Q: What does r²SCAN give for Ag1 O8 Ta3 (space group Ibam)?
A: The calculated smallest direct gap is 2.50 eV.

Task: estimate the r²SCAN result for Na1 O3 P1 (space group P-1).
Answer: self-trapped hole level depth 2.92 eV and energy gain upon hole self-trapping 1.298 eV

Task: estimate the r²SCAN+rVV10 result for Ag2CdSiS4 (space group I-4).
Answer: bulk modulus B0 65 GPa

Task: estimate the r²SCAN+U result for Fe1 Li1 Ni1 O4 (space group C2/c).
Answer: modulus of rigidity (G) 56 GPa and elastic modulus 147 GPa

Q: What does r²SCAN+rVV10 give for the (100) face of alpha-MnS (space group Fm-3m)?
A: The E_surf is 0.62 J/m^2.

Q: What does r²SCAN give for Al1 Ho2 Si2 (space group Immm)?
A: The modulus of rigidity (G) is 66 GPa and the elastic modulus is 162 GPa.

Q: What does RPBE give for the (0001) face of Nb1 Rh6 Zr1 (space group P6_3/mmc)?
A: The nitrogen adsorption energy calculated with the RPBE functional is -0.44 eV.

Q: What does r²SCAN give for a dilute Mg solute in Co3 Ir5 (space group C2/c)?
A: The solution energy of Mg relative to its pure element is -0.42 eV, the magnesium solution energy E_sol at saturation is 0.82 eV and the Mg impurity relaxation volume Ω_rel is 0.6 Å3.

Task: estimate the r²SCAN result for Pt6 Sm1 Ti1 (space group P4/mmm).
Answer: E_f -0.96 eV atom⁻¹

Task: estimate the HSE06, as a correction to r²SCAN+rVV10 result for the (11-20) face of hexagonal YInO3 (space group P6_3cm).
Answer: ionisation energy calculated with HSE06 6.64 eV and E_vac − EC (HSE06) 3.04 eV

Task: estimate the r²SCAN+rVV10 result for Pd8 Rh1 Se15 (space group P1).
Answer: V/N 19.6 Å3/atom

Task: estimate the r²SCAN result for the (111) face of Al1 Ba1 La1 O4 (space group P2_12_12_1).
Answer: E_surf 1.10 J/m^2

Task: estimate the r²SCANh result for Al31BC16Se8S8 (space group P1).
Answer: E_f -0.63 eV atom⁻¹

Q: What does a learned potential, on slabs that it relaxed and DFT didn't give for Se3 Tb4 Zn1 (space group I4/mmm) (face: (0 0 1))?
A: The mean surface energy γ of the equilibrium morphology (slabs relaxed by ML force field, not by DFT) is 0.89 J/m^2, the Wulff area fraction of the main facet family from slabs relaxed with a machine-learning potential but not with DFT is 61 %, the flatness of the Wulff construction from slabs optimized with a machine-learned interatomic potential and not with DFT is 1.01, the elongation of the Wulff polyhedron based on surface slabs relaxed by a machine-learned force field instead of DFT is 1, the Wulff shape sphericity (MLIP-relaxed slabs, no DFT relaxation) is 0.83 and the area fraction of {001} facets in the Wulff shape (MLIP-relaxed slabs, no DFT relaxation) is 30.3 %.

Task: estimate the r²SCAN result for the (01-12) face of hexagonal perovskite Ba5Nb4O15.
Answer: E_surf 0.88 J/m^2

Q: What does r²SCAN give for the (120) face of Ba1 O3 (space group Aea2) (remark: may be polar)?
A: The E_surf is 0.66 J/m^2.

Task: estimate the r²SCAN+U result for Mn3 O8 P2 (space group P2_1/c) (remark: the magnetic order is undecided).
Answer: magnetic moment per atom 0.38 Bohr magnetons per atom

Task: estimate the r²SCAN result for the (20-21) face of D019 Ti3In.
Answer: E_surf 1.84 J/m^2

Task: estimate the r²SCAN result for Al1 Ir4 Sc3 (space group Pmmm).
Answer: mass density 12.27 g/cm³, energy above the convex hull of competing phases 26 meV per atom, E_coh per atom 6.60 eV atom⁻¹ and D(EF) 0.09 per eV per atom

Task: estimate the r²SCAN result for the (11-22) surface of 1H-CaAlSi (space group P-6m2).
Answer: E_surf 0.91 J/m^2

Task: estimate the r²SCANh result for O9 Sr3 W2 (space group C2/c).
Answer: magnetic moment per atom 0.00 Bohr magnetons per atom

Task: estimate the G₀W₀@r²SCAN result for C3 Mg2 (space group Pnnm).
Answer: calculated minimum direct gap minus fundamental gap from G0W0, excluding exciton binding 1.08 eV

Task: estimate the DD-r²SCANH with spin-orbit coupling result for FeSi-type RuSi (space group P2_13).
Answer: calculated energy gap 0.33 eV
When it is measured, the band gap is 0.31 eV (activated resistivity).

Task: estimate the r²SCAN result for the (1-10) face of Ge4 N1 P15 Si4 Zn8 (space group P1) (remark: may be polar).
Answer: E_surf 1.01 J/m^2